{"formula": "Co₁₃Ti₃", "sg": "P-6m2", "case": "under 4 GPa pressure", "xc": "MEAM (force field)", "V/N [A^3/atom]": 11.3}
{"formula": "LiGeBiSe₃", "sg": "P3m1", "case": "P3m1-type order, 50% pairs of dissimilar atoms", "xc": "HSE06", "calculated energy gap [eV]": 1.58}
{"formula": "SrCd2Bi2", "sg": "P-3m1", "xc": "r²SCAN", "formation energy [eV atom⁻¹]": -0.50}
{"formula": "SnCdPbTe₃", "sg": "P3m1", "case": "(0001) plane strained biaxially by +3.6%, remaining dimensions unchanged", "xc": "r²SCAN", "avg. NN distance rNN [Å]": 3.088, "distance from lead to the closest atom in its first coordination shell [Å]": 3.170, "longest Pb bond length in the first coordination shell [Å]": 3.502}
{"formula": "PtTaSi", "sg": "Pnma", "case": "(001)-plane biaxial strain: +1.5%", "measured": "PtTaSi (Pnma): a = 6.399, b = 3.815, c = 7.367 Å (powder XRD, on the paper's own axes)", "xc": "r²SCAN", "cell parameter a [Å]": 6.531, "b lattice parameter [Å]": 3.859, "c lattice constant [Å]": 7.296, "density [g/cm3]": 14.60, "avg. NN distance rNN [Å]": 2.465, "distance from platinum to the closest atom in its first coordination shell [Å]": 2.377}
{"formula": "Fe₂AgSbTe₄", "sg": "Fmm2", "xc": "HSE06", "remark": "not the ground state", "magnetization M [μB per atom]": 1.00}
{"formula": "InSb", "sg": "Cmcm", "xc": "LDA", "electronic DOS in a window of about ±0.4 eV centered on the Fermi energy [states/eV per atom]": 0.392}
{"formula": "rock-salt TaC", "sg": "Fm-3m", "case": "(001)-plane biaxial strain: -1.6%", "xc": "PBEsol", "remark": "without LO-TO splitting", "highest phonon wavenumber at q = 0 (without LO–TO splitting) [cm-1]": 616}
{"formula": "Bi₄Ni₂Pd₂TiHf₂", "sg": "Pm", "case": "under 8 GPa pressure", "xc": "r²SCAN", "density [g/cm3]": 12.31, "avg. NN distance rNN [Å]": 2.646, "average Bi-site bond length (first coordination sphere) [Å]": 2.882}
{"formula": "VP₂S₆", "sg": "R3", "xc": "SOGGA11", "electronic DOS in a window of about ±0.2 eV centered on the Fermi energy [states/eV per atom]": 0.628, "spin polarization near the Fermi level [%]": 100, "largest local magnetic moment (spin contribution) [μ_B]": 1.044}
{"formula": "TiScNa₂O₄", "sg": "P2/m", "case": "(001)-plane biaxial strain: +2.4%", "xc": "r²SCAN", "cell parameter a [Å]": 5.505, "b lattice parameter [Å]": 3.163, "c lattice constant [Å]": 5.607, "density [g/cm3]": 3.645, "avg. NN distance rNN [Å]": 2.182, "distance from titanium to the closest atom in its first coordination shell [Å]": 2.089}
{"formula": "Ti₃Sr₂BaO₉", "sg": "P4/mmm", "case": "(100)-plane biaxial strain: +3%", "xc": "rigid-ion Morse (force field)", "V/N [A^3/atom]": 12.7}
{"formula": "AlFe₂Mn", "sg": "F-43m", "xc": "r2SCAN-L", "remark": "not the ground state", "electronic DOS in a window of about ±0.2 eV centered on the Fermi energy [states/eV per atom]": 0.672, "avg. Fermi velocity vF [10⁵ m/s]": 3.119, "spin polarization near the Fermi level [%]": -28.03, "largest local magnetic moment (spin contribution) [μ_B]": 3.147}
{"formula": "Mg₇Se₅Te₂", "sg": "R3m", "case": "uniaxial strain ∥ [11-20]: +2%", "xc": "r²SCAN", "cell parameter a [Å]": 4.293, "c lattice constant [Å]": 73.61, "density [g/cm3]": 3.428, "avg. NN distance rNN [Å]": 2.600, "distance from magnesium to the closest atom in its first coordination shell [Å]": 2.572, "longest Mg bond length in the first coordination shell [Å]": 2.791}
{"formula": "orthorhombic CrB", "case": "under +1.5% shear between [001] and [010]", "measured": "unstrained CrB (orthorhombic, Bf type, Cmcm): band gap = 0 eV (metallic, no gap)", "xc": "HSE12s", "calculated energy gap [eV]": 0.00}
{"formula": "Mn₄N₃", "sg": "I4/mmm", "xc": "PBEsol", "cell parameter a [Å]": 3.961, "c lattice constant [Å]": 7.818, "density [g/cm3]": 7.086, "avg. NN distance rNN [Å]": 1.965}
{"formula": "HfSSe", "sg": "C2/m", "xc": "rev-vdW-DF2", "hole effective mass mh* harmonically averaged over directions [m0]": 0.269}
{"formula": "CsScMnI6", "sg": "P312", "xc": "PBEsol", "remark": "doubtful", "hole effective mass mh* harmonically averaged over directions [m0]": 2.784}
{"formula": "Bi₂Se₃S", "sg": "Cm", "xc": "HSE06+D3", "calculated lowest direct band-gap energy E_dir [eV]": 1.502}
{"formula": "Sr2Bi2S7", "sg": "Imma", "case": "at 8 GPa", "xc": "r²SCAN", "V/N [A^3/atom]": 23.5}
{"formula": "InAuNiPd", "sg": "Pmmm", "xc": "vdW-DF-cx", "formation energy [eV atom⁻¹]": -0.22}
{"formula": "Ga3AlN2As2", "sg": "Pm", "xc": "PBEsol", "reflectivity at 589 nm [%]": 32.37, "RI at 589 nm": 3.570, "extinction coefficient at 589 nm": 0.480, "RI at 193 nm": 1.691, "extinction coefficient at 193 nm": 2.520}
{"formula": "Zn₄CoMn₅", "sg": "P4/mmm", "xc": "PET-OMat-S (machine-learned potential)", "remark": "doubtful: it relaxed to a cell whose proportions differ from the given one's by over 8%", "bulk modulus B [GPa]": 95}
{"formula": "BiSnAu₂", "sg": "Pmmn", "xc": "LDA", "remark": "doubtful: the average over energy may be far from the value at the Fermi level itself, and can even change the other way", "electronic DOS in a window of about ±0.2 eV centered on the Fermi energy [states/eV per atom]": 0.434}